PbMg2Br6 [Cm]
functional: PBEsol+D3(BJ)
calculated E_gap: 2.45 eV

monoclinic MoWSi4 [C2/m], (110) surface plane, 5.9 Å film
functional: AM05
work function Φ: 4.83 eV

monoclinic SnIn6 [C2/m], (100) surface plane, 11.2 Å film
functional: r2SCAN
remark: doubtful: it includes the strain energy of another functional's geometry
surface energy γ: 0.40 J m⁻²

WMo2S6 [Cm], sheet, 2 layers
functional: PBE+D3(BJ)
average nearest-neighbor distance: 2.403 Å
z_max − z_min of the atomic positions: 9.170 Å
average interlayer spacing: 6.033 Å

HfSbCl [P3m1], sheet, 3 layers
functional: rSCAN
remark: doubtful
work function Φ: 4.04 eV

monoclinic SnGeTe2 [Cm], (010) surface plane, 6.4 Å film
functional: PBEsol
average nearest-neighbor distance: 2.753 Å
slab thickness d between the centres of the outermost atoms: 4.275 Å
minimum distance between any two atoms: 2.566 Å

monoclinic TaHfSe4 [P2/m], 2D form, 2 layers
functional: PBE+D3(BJ)
work function Φ: 4.83 eV

monoclinic MgSnO2 [P21/m], Ga_Sn center, 1 in 8
functional: r2SCAN
remark: doubtful: it includes the strain energy of another functional's geometry
substitution energy: 0.59 eV

GaAl2P3 [Imm2], (010) surface, 11.6 Å film
functional: HSE06@PBE
valence band maximum below the vacuum level: 6.02 eV

hexagonal Pb2W [P6222], (0001) surface plane, 5.1 Å film
functional: LDA
density of states within about 0.2 eV of the Fermi energy: 1.032 states/eV per atom

zinc-blende cadmium(II) sulfide [F-43m]
functional: PBEsol0
calculated E_gap: 2.47 eV
experiment: band gap = 2.4 eV (zincblende, 300 K, direct)

rutile titanium(IV) oxide, (001) surface plane, 7.4 Å film
functional: HSEsol
calculated E_g (direct): 3.117 eV
experiment: bulk TiO2 (rutile, P42/mnm): smallest direct gap = 3.2 eV

orthorhombic Zr4HfN5 [Immm], (010) surface plane, 9.1 Å film
functional: vdW-DF
remark: doubtful: it includes the strain energy of another functional's geometry
surface energy γ: 1.47 J m⁻²

hexagonal Al3InC3 [P-6m2], Sn_Al center (4-fold site), 8.33% Sn
functional: r2SCAN
a-axis length: 3.420 Å
unit-cell parameter c: 9.581 Å
average distance from the impurity site to the 4 nearest atoms: 2.185 Å
change in cell volume per atom: 2.125 %

TiVSi4 [P21/m], Mo substituting for V, 1 in 4
functional: PBE
a-axis length: 6.879 Å
lattice parameter b: 3.578 Å
unit-cell parameter c: 6.980 Å
average distance from the impurity site to the 10 nearest atoms: 2.666 Å
change in cell volume per atom: 0.976 %

cubic InAl3 [Pm-3m]
functional: TPSS
density of states within about 0.4 eV of the Fermi energy: 0.443 states/eV per atom
ΔE_mix vs. Fm-3m Al and Fm-3m In: 157.8 meV per atom

monoclinic ZnHg2Te3 [C2], Al_Hg center, 1 in 8
functional: PBEsol
substitution energy: 0.09 eV

trigonal GaInAs2 [P3m1], (11-20) surface plane, 6.2 Å film
functional: HSE06
valence band maximum below the vacuum level: 5.64 eV

BiSbSeTe2, V_Se^{×} center in a sheet, 35-atom cell
functional: HSE06
remark: doubtful
valence band maximum below the vacuum level: 4.88 eV

tetragonal CuBa2O2Te [P4/mmm], V_Ba^{×} center, 24-atom cell, from the pure elements
functional: PBE
defect formation energy: 5.38 eV

tetragonal AlGa2P2As [I-4m2], Sn_Ga center, 1 in 10
functional: PBEsol
a-axis length: 3.927 Å
unit-cell parameter c: 16.66 Å
average distance from the impurity site to the 4 nearest atoms: 2.571 Å
change in cell volume per atom: 1.781 %

tetragonal NbHfBa2O6 [P4/mmm], V_O^{×} center (next to 1 Hf and 1 Nb), 30-atom cell, from the pure elements
functional: LDA
remark: doubtful: it includes the strain energy of another functional's geometry
defect formation energy: 7.23 eV

rhombohedral ZnK4As2 [R-3m], (11-20) surface plane, 11.4 Å film
functional: PBEsol
electron affinity: 2.30 eV

rock-salt silver monochloride, (001) surface plane, 16.3 Å film
functional: PBEsol
average nearest-neighbor distance: 2.700 Å
slab thickness d between the centres of the outermost atoms: 13.78 Å
minimum distance between any two atoms: 2.667 Å

B20 cobalt monogermanide [P213], As_Ge center, 1 in 16
functional: LDA
calculated gap between the highest occupied and lowest unoccupied levels: 0.000 eV

M'-yttrium orthotantalate [P2/c]
functional: PBE
remark: doubtful: it includes the strain energy of another functional's geometry
formation enthalpy: -3.32 eV per atom
experiment: formation enthalpy = -2067 kJ/mol (M' monoclinic, powder, 298 K, oxide melt solution calorimetry with literature oxide enthalpies)

monoclinic MoW2S6 [Cm], 2D form, 2 layers
functional: rVV10
remark: doubtful
valence band maximum below the vacuum level: 5.35 eV

orthorhombic VMnO4 [Cmmm], Pt_Mn center, 1 in 4
functional: LDA
substitution energy: 3.39 eV

tetragonal TiHfN2 [P4/mmm], Sn_Ti center, 1 in 8
functional: r2SCAN
substitution energy: 6.46 eV

oldhamite (calcium monosulfide), (001) surface plane, 5.6 Å film
functional: PBEsol
average nearest-neighbor distance: 2.769 Å
slab thickness d between the centres of the outermost atoms: 2.903 Å
minimum distance between any two atoms: 2.769 Å

monoclinic IrPt3Si4 [Cm]
functional: r2SCAN
formation enthalpy: -0.74 eV per atom

MoSeS [Pm]
functional: PBE+D3(BJ)
volume: 18.4 Å3/atom